## TiNbGe in I4/mmm
PBEsol+DMFT results
theoretical bandgap energy: 0.00 eV

## LaCu in Pnma
LDA results
theoretical bandgap energy: 0.00 eV

## orthorhombic ScHf4Ti in Amm2, orthorhombic, +2.4% biaxial strain in the (100) plane
optB86b-vdW results
theoretical bandgap energy: 0.00 eV

## tetragonal V2MoSi2 in P4/mbm, tetragonal
HISS results
theoretical bandgap energy: 0.00 eV

## monoclinic ordered In0.5Ga0.5P0.5Sb0.25As0.25 in P2, monoclinic
revPBE0 results
theoretical bandgap energy: 1.23 eV

## tetragonal SrGaN in P4/nmm, tetragonal
HSE12s results
theoretical bandgap energy: 0.00 eV

## CaCu4P2 in R-3m, +0.5% biaxial strain in the (0001) plane
HSE06 results
theoretical bandgap energy: 0.00 eV

## orthorhombic ordered Si0.5Ge0.5 in I2_12_12_1, orthorhombic
evGW@r²SCAN results
theoretical bandgap energy: 0.84 eV
experimental value: Si0.5Ge0.5 (alloy, amorphous): optical gap = 1.43 eV (film, hydrogenated a-Si,Ge:H, about 50 at.% Ge, magnetron sputtered, Tauc plot)

## tetragonal NaGaSi in P4/nmm, tetragonal
PBEsol results
theoretical bandgap energy: 0.00 eV

## monoclinic ZnSiAsSb in Cc, monoclinic
HSEsol+SOC results
theoretical bandgap energy: 1.28 eV

## cubic Co3Al in Fm-3m, cubic
MVS results
theoretical bandgap energy: 0.00 eV

## YScAg in I4mm
HSE06 results
theoretical bandgap energy: 0.00 eV

## orthorhombic HfSiC2 in Pmc2_1, orthorhombic, -3.6% biaxial strain in the (001) plane, other dimensions held
PBEsol results
theoretical bandgap energy: 0.00 eV

## orthorhombic Ta3V3Se4 in Amm2, orthorhombic
r2SCAN results
theoretical bandgap energy: 0.00 eV

## trigonal Hg3S2Te in P3m1, trigonal
r²SCAN-L results
theoretical bandgap energy: 0.00 eV

## KAuO2 in C2/m
r²SCAN0 results
theoretical bandgap energy: 4.01 eV

## chalcopyrite copper thiogallate, +1.5% biaxial strain in the (001) plane
LDA results
theoretical bandgap energy: 0.64 eV
experimental value: unstrained CuGaS2 (chalcopyrite, I-42d): band gap = 2.5 eV

## monoclinic Pd5Ge in C2/m, monoclinic
BEEF-vdW results
theoretical bandgap energy: 0.00 eV

## monoclinic calcium pyrovanadate (Ca2V2O7) in C2/m, monoclinic
optB88-vdW results
theoretical bandgap energy: 3.20 eV
experimental value: Ca2V2O7 (P-1): band gap = 2.67 eV (powder, UV-visible absorption edge)

## tetragonal ordered In0.5Al0.5P in P-4m2, tetragonal, -3% biaxial strain in the (100) plane
HSE06 results
theoretical bandgap energy: 1.66 eV
experimental value: In0.5Al0.5P (alloy, F-43m): smallest direct gap = 2.61 eV (film, 6e+17 carriers per cm³, p-type cladding layer in laser structure, photoreflectance)

## tetragonal ordered Ta0.5Nb0.5Co2Al3 in I4/mmm, tetragonal, on the lattice of TaNbRh4Al6
HSE06 results
theoretical bandgap energy: 0.00 eV

## triclinic Ag2HgGeTeSSe2 in P1, triclinic
r2SCAN results
theoretical bandgap energy: 0.33 eV

## Co3RuAl2 in P4mm
HSE06 results
theoretical bandgap energy: 0.00 eV

## monoclinic Ca2Pb3O8 in C2/m, monoclinic, at 15 GPa
SOGGA11-X results
theoretical bandgap energy: 4.77 eV